Calculated properties

Ca5LaMg6 [Immm, no. 71]
functional: r²SCAN
volume: 31.5 Å³/atom

VP3O9 [P212121]
functional: r2SCAN+U
volume: 12.3 Å³/atom
lab value: VP3O9 (Cc): volume = 12.14 Å³/atom (diffraction)

GdFeSb3 [Pbcm, no. 57]
functional: r²SCAN
volume: 24.1 Å³/atom
lab value: volume = 23.07 Å³/atom (298 K, diffraction)

Cu4InAl [F-43m, no. 216]
functional: r²SCAN
volume: 13.7 Å³/atom

ZnV3O8 [P2_1/m, no. 11]
functional: r2SCAN+U
volume: 12.7 Å³/atom
lab value: ZnV3O8 (Iba2): volume = 12.44 Å³/atom (diffraction)

RbNaOsO4 [I-4]
functional: r²SCAN
volume: 21.0 Å³/atom

LiMgIrO4 [Imma, no. 74]
functional: r²SCAN
volume: 11.0 Å³/atom

PdIn2 [Fddd, no. 70]
functional: r²SCAN
volume: 20.5 Å³/atom

Y2Co4Ge3P [P4mm]
functional: r²SCAN
volume: 15.1 Å³/atom

Rb2CoF4 [I4/mmm]
functional: r2SCAN+U
volume: 16.8 Å³/atom

YZr2Cu6 [P6/mmm, no. 191]
functional: r²SCAN
volume: 16.0 Å³/atom

Ca3In2Bi4 [Pnnm, no. 58]
functional: r2SCAN+rVV10
volume: 32.3 Å³/atom

Mg8AuSn2 [Immm, no. 71]
functional: r²SCAN
volume: 21.9 Å³/atom

Ca2Sc4P3O2 [I4/mmm, no. 139]
functional: r²SCAN
volume: 17.9 Å³/atom

Ta4C3 [C2/m, no. 12]
functional: r²SCAN
volume: 12.3 Å³/atom

C6H6N4NiS2 [P212121]
functional: r2SCAN+rVV10
volume: 12.3 Å³/atom
lab value: volume = 13.13 Å³/atom (293 K, diffraction)

SrTi3Bi4 [Fmmm, no. 69]
functional: r2SCAN+rVV10
volume: 24.9 Å³/atom

La3RhAg2 [Cmmm, no. 65]
functional: r²SCAN
volume: 25.8 Å³/atom

Mg8CuAg2 [C2/m]
functional: r²SCAN
volume: 19.6 Å³/atom

Sc3O [R-3c, no. 167]
functional: r²SCAN
volume: 17.7 Å³/atom

NaMg2VF8 [Cmmm, no. 65]
functional: r2SCAN+U
volume: 11.7 Å³/atom

Y2CoAuAl4 [Amm2, no. 38]
functional: r²SCAN
volume: 18.7 Å³/atom

In5S8 [F-43m, no. 216]
functional: r²SCAN
volume: 23.9 Å³/atom

La3Cu2Ag4 [C2/m, no. 12]
functional: r²SCAN
volume: 23.5 Å³/atom